Calculated properties

| compound | symmetry | theory | remark | result | measured |
|---|---|---|---|---|---|
| Ni₄KO₈ | P2/m | r2SCAN+U | - | largest atomic magnetic moment 0.95 μB; net magnetization 0.07 T; spin polarization ratio at the Fermi energy (absolute value) 100 % | - |
| PbFe2O4 | Ama2 | r2SCAN+U | - | largest atomic magnetic moment 3.67 μB; net magnetization 0.00 T; FM stabilisation energy against the most favourable competing order -297 meV per magnetic atom | - |
| Ti₂MgO₄ | R3m | DFT-r2SCAN | - | largest atomic magnetic moment 0.63 μB; net magnetization 0.00 T; spin polarization ratio at the Fermi energy (absolute value) 0.0 %; FM stabilisation energy against the most favourable competing order -10.9 meV per magnetic atom | - |
| OsNd₂NaO₆ | P2₁/c | DFT-r2SCAN | 4f moments left out | largest atomic magnetic moment 1.37 μB; net magnetization 0.00 T; FM stabilisation energy against the most favourable competing order -13 meV per magnetic atom | ordered moment 1.6 μB (double perovskite, for Nd, neutron powder diffraction) |
| half-Heusler BiPtMn | - | DFT-PBE | - | largest atomic magnetic moment 4.01 μB; net magnetization 0.73 T; spin polarization ratio at the Fermi energy (absolute value) 27 %; FM stabilisation energy against the most favourable competing order 107 meV per magnetic atom | - |
| Mn3Fe2Se6 | C2 | DFT-r2SCAN | - | largest atomic magnetic moment 4.18 μB; net magnetization 0.00 T; FM stabilisation energy against the most favourable competing order -313 meV per magnetic atom | - |
| TiFe6Ga6 | C2/m | DFT-r2SCAN | - | largest atomic magnetic moment 2.59 μB; net magnetization 0.87 T; spin polarization ratio at the Fermi energy (absolute value) 10 %; FM stabilisation energy against the most favourable competing order 66 meV per magnetic atom | - |
| Ti2CoH6 | Fm-3m | DFT-r2SCAN | - | largest atomic magnetic moment 0.56 μB; net magnetization 0.40 T; spin polarization ratio at the Fermi energy (absolute value) 38 %; FM stabilisation energy against the most favourable competing order 10 meV per magnetic atom | - |
| CuNiO₂H₂F₂ | P2₁ | r2SCAN+rVV10 | - | largest atomic magnetic moment 1.65 μB; net magnetization 0.00 T; FM stabilisation energy against the most favourable competing order -34 meV per magnetic atom | - |
| Ni3InAlSe2 | R-3m | DFT-r2SCAN | the magnetic order is undecided | largest atomic magnetic moment 0.14 μB; net magnetization 0.04 T; spin polarization ratio at the Fermi energy (absolute value) 20 %; FM stabilisation energy against the most favourable competing order 2 meV per magnetic atom | - |
| zircon-type CrTmO₄ | - | r2SCAN+U | 4f moments left out | largest atomic magnetic moment 0.81 μB; net magnetization 0.15 T; FM stabilisation energy against the most favourable competing order 5 meV per magnetic atom | - |
| LiTi2Cl6 | P-1 | r2SCAN+rVV10 | - | largest atomic magnetic moment 1.14 μB; net magnetization 0.18 T; FM stabilisation energy against the most favourable competing order 4 meV per magnetic atom | - |